Computed values

Formula	Symmetry	Case	Functional	Remark	Result	observed
PbTiO3	I4/mcm	-	PBEsol	-	volume per atom 12 Å3/atom	PbTiO3 (P4mm): volume 12.63 Å³/atom (diffraction)
Au5Ag	C2/m	(100) surface, 7.2 Å film	EAM (force field)	-	E$_{surf}$ 1.0 J m⁻²	-
SbAsN2	-	sheet	SCAN	doubtful: it includes the strain energy of another functional's geometry	mixing energy relative to isostructural AsN and SbN sheets -3.601 meV atom⁻¹	-
(001)-oriented rocksalt NZr surface	Fm-3m, cubic	6.8 Å thick film	PBEsol	-	E$_{surf}$ 1.6 J m⁻²	-
Au$_7$Cs$_4$Sn$_2$	R-3m, rhombohedral	substitutional In on the Au site (6-fold site), 1-in-14 replacement	PBE	doubtful: it includes the strain energy of another functional's geometry	substitution energy E$_{sub}$ 0.3 eV	-
(0001)-oriented hcp Al surface	P6$_3$/mmc, hexagonal	4.7 Å thick film	PBEsol	doubtful: it includes the strain energy of another functional's geometry	E$_{surf}$ 0.9 J m⁻²	Al (Fm-3m): mean surface energy 1.14 J/m² (at 23-32% of melting temperature, possibly oxidized surface, void annealing)
CuO	P4$_2$/mmc, tetragonal	-	PBE+D3(BJ)	-	N(E) within ~0.2 eV of E$_F$ 0.553 states/eV per atom; average Fermi velocity 2.995 10⁵ m/s	-
PbSiN2	P3m1	sheet, 1 layer	PBE+D3(BJ)	-	heat of formation -0.1 eV per atom	-